Calculations on Cr2CdC in R3m (on the lattice of Cr2AlC) with r2SCAN yield a C13 of 205.9 GPa, a C33 of 477.6 GPa, a C44 of 138.6 GPa, a ν_VRH of 0.286, a polycrystalline longitudinal sound velocity of 7.426 km s⁻¹ and a polycrystalline transverse sound velocity of 4.064 km s⁻¹.

With PBEsol, we obtain for ZrMn6GaPb5 in P-6m2 (remark: not the ground state) a C13 of 45.78 GPa, a C33 of 211.2 GPa, a C44 of 43.56 GPa, a maximum site-projected spin moment of 2.447 Bohr magnetons, a ν_VRH of 0.259 and a polycrystalline longitudinal sound velocity of 4.143 km s⁻¹.

With PBEsol, we obtain for MgZn3SeTe3 in R3m a C13 of 29.48 GPa, a C33 of 85.69 GPa, a C44 of 17.19 GPa, a ν_VRH of 0.314, a polycrystalline longitudinal sound velocity of 3.888 km s⁻¹ and a polycrystalline transverse sound velocity of 2.023 km s⁻¹.

Calculations on PdAuSb2 in #164 (at 2 GPa) with r2SCAN yield a C13 of 78.14 GPa, a C33 of 188.0 GPa, a C44 of 18.36 GPa, a ν_VRH of 0.415, a polycrystalline longitudinal sound velocity of 3.633 km s⁻¹ and a polycrystalline transverse sound velocity of 1.388 km s⁻¹.

Calculations on PtPdGeSi in #99 with PBEsol yield a C13 of 127.9 GPa, a C33 of 363.3 GPa, a C44 of 76.28 GPa, a ν_VRH of 0.337, a polycrystalline longitudinal sound velocity of 4.731 km s⁻¹ and a polycrystalline transverse sound velocity of 2.346 km s⁻¹.

Calculations on Pd2CuSn in #123 with r2SCAN yield a C13 of 135.6 GPa, a C33 of 205.3 GPa, a C44 of 60.98 GPa, a ν_VRH of 0.355, a polycrystalline longitudinal sound velocity of 4.568 km s⁻¹ and a polycrystalline transverse sound velocity of 2.165 km s⁻¹.

Calculations on Mn5Fe2Co7 in #123 with PBEsol yield a C13 of 164.3 GPa, a C33 of 331.6 GPa, a C44 of 142.2 GPa, a maximum site-projected spin moment of 2.849 Bohr magnetons, a ν_VRH of 0.279 and a polycrystalline longitudinal sound velocity of 6.602 km s⁻¹.

Calculations on CoPt3 in #129 with PBEsol yield a C13 of 224.1 GPa, a C33 of 336.4 GPa, a C44 of 83.57 GPa, a maximum site-projected spin moment of 1.857 Bohr magnetons, a ν_VRH of 0.363 and a polycrystalline longitudinal sound velocity of 4.457 km s⁻¹. In experiments on CoPt3 (Pm-3m), the ordered moment is 1.64 μB (for Co, polarized neutron diffraction).

With PBEsol, we obtain for UGeS in #129 a C13 of 35.93 GPa, a C33 of 193.5 GPa, a C44 of 70.53 GPa, a maximum site-projected spin moment of 1.531 Bohr magnetons, a ν_VRH of 0.224 and a polycrystalline longitudinal sound velocity of 4.588 km s⁻¹. As measured, UGeS (P4/nmm) has an ordered moment of 1.26 μB (for U, 4 K, neutron powder diffraction).

Calculations on BaCo3Ni2 in #191 with PBEsol yield a C13 of 98.98 GPa, a C33 of 221.0 GPa, a C44 of 48.17 GPa, a maximum site-projected spin moment of 1.627 Bohr magnetons, a ν_VRH of 0.376 and a polycrystalline longitudinal sound velocity of 4.516 km s⁻¹.

Calculations on CrRh2Ni9 in #123 with r2SCAN yield a C13 of 164.1 GPa, a C33 of 290.5 GPa, a C44 of 136.6 GPa, a maximum site-projected spin moment of 2.754 Bohr magnetons, a ν_VRH of 0.290 and a polycrystalline longitudinal sound velocity of 5.967 km s⁻¹.

With PBEsol, we obtain for Ti2SiGeO8 in I-4m2 a C13 of 170.6 GPa, a C33 of 407.7 GPa, a C44 of 95.17 GPa, a median optical excitation energy of 5.735 eV, a ν_VRH of 0.323 and a polycrystalline longitudinal sound velocity of 8.852 km s⁻¹.